Simulation summary

We ran DFT-LDA on RbTiSSe (No. 25) and found that its mean atomic volume is 29.7 Å³/atom.
When TiWN2 (R-3m) (at 6 GPa) is calculated with GGA-PBE, the cell parameter a is 2.988 Å, the cell parameter along the c axis is 15.07 Å, the ρ_calc is 11.10 g cm⁻³, the mean nearest-neighbour distance is 2.117 Å, the shortest Ti–X distance (X in the first shell) is 2.100 Å and the distance from Ti to its farthest first-shell neighbor is 2.100 Å.
We ran GW (G₀W₀@PBE) on SnSiC2 (No. 115) (biaxial ε_∥ = -1.5%, (110) plane) and found that its calculated smallest direct gap is 2.636 eV.
We ran SevenNet-l3i5+D3(BJ) (machine-learned potential) on Y3AlO6 (No. 146) and found that its incompressibility is 145 GPa.
We ran PET-OMat-S (machine-learned potential) on ZrWN2 (No. 25) and found that its incompressibility is 299 GPa.
When ZnS (No. 186) (biaxial ε_∥ = -1%, (0001) plane) is calculated with GGA-PBEsol, the calculated smallest direct gap is 2.113 eV. When unstrained ZnS (β, F-43m) is measured, the band gap is 3.66 eV.
We ran GGA-PBE on TaN (P-62m) and found that its cell parameter a is 5.231 Å, its cell parameter along the c axis is 2.924 Å, its ρ_calc is 14.02 g cm⁻³ and its mean nearest-neighbour distance is 2.094 Å. In experiments on TaN (P-62m), a = 5.191, c = 2.906 Å (ε, hexagonal) and the density is 14.36 g/cm³ (hexagonal, theoretical (X-ray) density).
We ran GGA-PBEsol on PdIr (No. 166) (biaxial ε_∥ = +2.4%, (0001) plane) (remark: doubtful: the average over energy may be far from the value at the Fermi level itself, and can even change the other way) and found that its DOS within ~0.2 eV of E_F is 1.206 states/eV per atom.
We ran GGA-PBE on Ba2SrTi3O9 (No. 6) (biaxial ε_∥ = +1.6%, (001) plane) and found that its mean atomic volume is 13.2 Å³/atom.
When RbScTi2O6 (No. 121) is calculated with GGA-PBE, the effective mass of electrons is 1.33 m₀.
When Hg2ZnS3 (No. 156) (lattice fixed to that of Cd2ZnS3) is calculated with MACE-MPA-0 (machine-learned potential), the wavenumber of the lowest-lying optical phonon at the Brillouin zone centre (negative if imaginary) is 23.40 cm-1.
When zinc-blende GaAs (F-43m) (+2.25% shear strain between [110] and [001]) is calculated with GGA-PBEsol, the mean nearest-neighbour distance is 2.453 Å, the shortest As–X distance (X in the first shell) is 2.453 Å and the distance from As to its farthest first-shell neighbor is 2.476 Å.
When InGaSb2 (P3m1) (-1% biaxial strain in the (10-10) plane) is calculated with PET-MAD-S 1.6 (machine-learned potential), the wavenumber of the lowest-lying optical phonon at the Brillouin zone centre (negative if imaginary) is 40.20 cm-1.
When B1 TiC is calculated with GGA-PBE, the mean atomic volume is 10.2 Å³/atom. As measured, it has a volume of 10.13 Å³/atom (diffraction).
When hexagonal LiZnSb (No. 186) (at 1.5 GPa) is calculated with r²SCAN, the cell parameter a is 4.381 Å, the cell parameter along the c axis is 7.095 Å, the ρ_calc is 5.466 g cm⁻³, the mean nearest-neighbour distance is 2.701 Å, the shortest Sb–X distance (X in the first shell) is 2.662 Å and the ΔV/V_0 is -2.686 %. As measured, LiZnSb (GaGeLi type, P63mc) at ambient pressure has a density of 5.222 g/cm³. As measured, LiZnSb (P63mc) at ambient pressure has a = 4.42 Å.
We ran optB88-vdW on Ru (Fm-3m) and found that its DOS within ~0.2 eV of E_F is 1.117 states/eV per atom, its Fermi velocity averaged over the Fermi surface is 6.838 10⁵ m/s, its polycrystalline shear modulus in the Voigt-Reuss-Hill approximation is 183.9 GPa, its Hill-averaged Young's modulus is 460.3 GPa, its elastic stiffness constant C11 is 474.5 GPa and its elastic stiffness constant C12 is 226.2 GPa. In experiments on Ru (P63/mmc), the shear modulus is 191.1 GPa (single crystal, Hill average of measured single-crystal constants) and the Young's modulus is 414 GPa (static).
We ran DFT-LDA on ZrMnAuIn (No. 99) and found that its magnetic moment is 0.65 Bohr magnetons per atom.
We ran PBE+D3(BJ) on MoVS3Te (P3m1) (+1.2% biaxial strain in the (0001) plane) and found that its magnetic moment is 0.11 Bohr magnetons per atom.
We ran MACE-MPA-0 (machine-learned potential) on In5As3Sb2 (No. 119) and found that its mean atomic volume is 32.2 Å³/atom.
We ran SevenNet-0 (machine-learned potential) on SrCuPt (No. 74) and found that its formation energy per atom is -0.52 eV/atom.
We ran GGA-PBE on Ca4ZnO5 (No. 139) and found that its mean atomic volume is 13.4 Å³/atom.
We ran GGA-PBE on Zr3SSe5 (No. 156) and found that its calculated smallest direct gap is 0.888 eV.
When a sheet of InGaSSe (both in-plane lattice constants changed by +0.5%) is calculated with GGA-PBEsol (remark: doubtful), the conduction band minimum below the vacuum level is 4.33 eV.
When elpasolite Cs2LiLaCl6 (No. 225) is calculated with GW (G₀W₀@PBEsol) (remark: doubtful), the calculated band gap is 10.38 eV.